Computed values

compound  space group  case  measured  method  remark  result
ZrAuIn  P6<sub>3</sub>mc  -  -  r2SCAN meta-GGA  -  DOS within ~0.2 eV of E<sub>F</sub> 0.262 states/eV per atom; relative total energy (F-43m phase taken as zero) 76.27 meV/atom
Co<sub>2</sub>N  Pnnm  (001) biaxial strain, ε = +2.4%  -  rev-vdW-DF2  -  DOS within ~0.2 eV of E<sub>F</sub> 0.915 states/eV per atom; strain energy per atom 11.17 meV/atom; average in-plane stress (tensile positive) 8.081 GPa
L12 Ni<sub>3</sub>Al  -  uniaxial [001] strain of +2%  unstrained Ni3Al (cubic Cu3Au type (L1_2), Pm-3m): ordered moment 0.075 μB (for Ni, magnetisation)  HSE06 hybrid DFT  -  DOS within ~0.2 eV of E<sub>F</sub> 0.223 states/eV per atom; spin polarisation in the vicinity of the Fermi level 19.15 %; maximum local spin moment 0.535 μ_B; strain energy per atom 1.674 meV/atom; axial stress under uniaxial loading (tensile positive) 2.567 GPa
GaP  P6<sub>3</sub>/mmc  under 2 GPa  -  DFT (PBEsol)  -  DOS within ~0.2 eV of E<sub>F</sub> 0.356 states/eV per atom; Fermi velocity averaged over the Fermi surface 7.747 10⁵ m/s
LaHfNi<sub>2</sub>Ge<sub>2</sub>  P-3m1  -  -  HSEsol+SOC  -  DOS within ~0.2 eV of E<sub>F</sub> 0.358 states/eV per atom
CaZn3Ga  I4mm  -  -  DFT-LDA  -  DOS within ~0.2 eV of E<sub>F</sub> 0.395 states/eV per atom
In3Te  R-3m  -  -  DFT (PBEsol)  -  DOS within ~0.2 eV of E<sub>F</sub> 0.394 states/eV per atom; Fermi velocity averaged over the Fermi surface 9.805 10⁵ m/s; directionally averaged bare plasma frequency 6.383 eV; ħω_p,c 6.658 eV; ρ × λ (directional average) 13.10 10⁻¹⁶ Ω m²; bulk resistivity × MFP, basal plane 13.65 10⁻¹⁶ Ω m²
CoPdAg2In  P3m1  -  -  DFT-LDA  -  DOS within ~0.2 eV of E<sub>F</sub> 1.328 states/eV per atom; spin polarisation in the vicinity of the Fermi level -70.55 %; maximum local spin moment 1.692 μ_B
TiTa<sub>2</sub>W<sub>3</sub>  P2/m  -  -  HSE06 hybrid DFT  -  DOS within ~0.2 eV of E<sub>F</sub> 0.628 states/eV per atom
CdPt5As  P4/mmm  on the lattice of CdPt5P  -  r2SCAN meta-GGA  -  DOS within ~0.2 eV of E<sub>F</sub> 0.403 states/eV per atom
HfZr<sub>2</sub>Ag  P4/mmm  -  -  DFT (PBEsol)  -  DOS within ~0.2 eV of E<sub>F</sub> 0.781 states/eV per atom; Fermi velocity averaged over the Fermi surface 2.848 10⁵ m/s; Hill-averaged shear modulus G<sub>H</sub> 49.26 GPa; polycrystalline Young's modulus (Hill) 128.9 GPa; elastic stiffness coefficient c<sub>11</sub> 181.4 GPa; elastic stiffness coefficient c<sub>12</sub> 56.32 GPa
VAg  Pmma  -  -  optB88-vdW  -  DOS within ~0.2 eV of E<sub>F</sub> 0.951 states/eV per atom; Fermi velocity averaged over the Fermi surface 2.770 10⁵ m/s
Nb<sub>3</sub>Te<sub>2</sub>  I4/mmm  +2% biaxial strain parallel to (001), zero out-of-plane strain  -  DFT-LDA  -  DOS within ~0.2 eV of E<sub>F</sub> 0.559 states/eV per atom
LaPdGaZn  R3m  -  -  TASK  -  DOS within ~0.2 eV of E<sub>F</sub> 0.752 states/eV per atom; Fermi velocity averaged over the Fermi surface 4.393 10⁵ m/s
Ti<sub>2</sub>Ag<sub>2</sub>Cu<sub>2</sub>InAl  P-4m2  -  -  rVV10  -  DOS within ~0.2 eV of E<sub>F</sub> 0.555 states/eV per atom
Sc<sub>2</sub>TiSiC  P4/mmm  -  -  rVV10  -  DOS within ~0.2 eV of E<sub>F</sub> 0.683 states/eV per atom
Sc<sub>2</sub>Ni<sub>2</sub>GeSi  P-6m2  -  -  mBEEF  doubtful  DOS within ~0.2 eV of E<sub>F</sub> 0.426 states/eV per atom
Rb<sub>2</sub>HgF<sub>6</sub>  Fm-3m  -  -  HISS  doubtful: a missing or small moment may come from starting with too little spin, or none  DOS within ~0.2 eV of E<sub>F</sub> 1.002 states/eV per atom
YPtP  P-6m2  -  -  WC  -  DOS within ~0.2 eV of E<sub>F</sub> 0.387 states/eV per atom; Fermi velocity averaged over the Fermi surface 5.200 10⁵ m/s; directionally averaged bare plasma frequency 4.103 eV; intraband plasma energy for polarisation parallel to the basal plane 3.975 eV; ħω_p,c 4.348 eV; ρ × λ (directional average) 17.99 10⁻¹⁶ Ω m²
NbAg2  P6/mmm  at 12 GPa  -  WC  -  DOS within ~0.2 eV of E<sub>F</sub> 0.294 states/eV per atom; Fermi velocity averaged over the Fermi surface 5.428 10⁵ m/s
CdTi  P-6m2  constrained to the MgTi lattice  -  HSE06 hybrid DFT  -  DOS within ~0.2 eV of E<sub>F</sub> 0.469 states/eV per atom
CdSiN<sub>2</sub>  I-4m2  constrained to the CdCN<sub>2</sub> lattice  -  DFT (PBEsol)  -  DOS within ~0.2 eV of E<sub>F</sub> 0.091 states/eV per atom
Mg<sub>5</sub>Au  P4/mmm  constrained to the Mg<sub>5</sub>Ni lattice  -  DFT-LDA  -  DOS within ~0.2 eV of E<sub>F</sub> 0.373 states/eV per atom
ZrZnSi  P-6m2  -  -  HSE06 hybrid DFT  -  DOS within ~0.2 eV of E<sub>F</sub> 0.122 states/eV per atom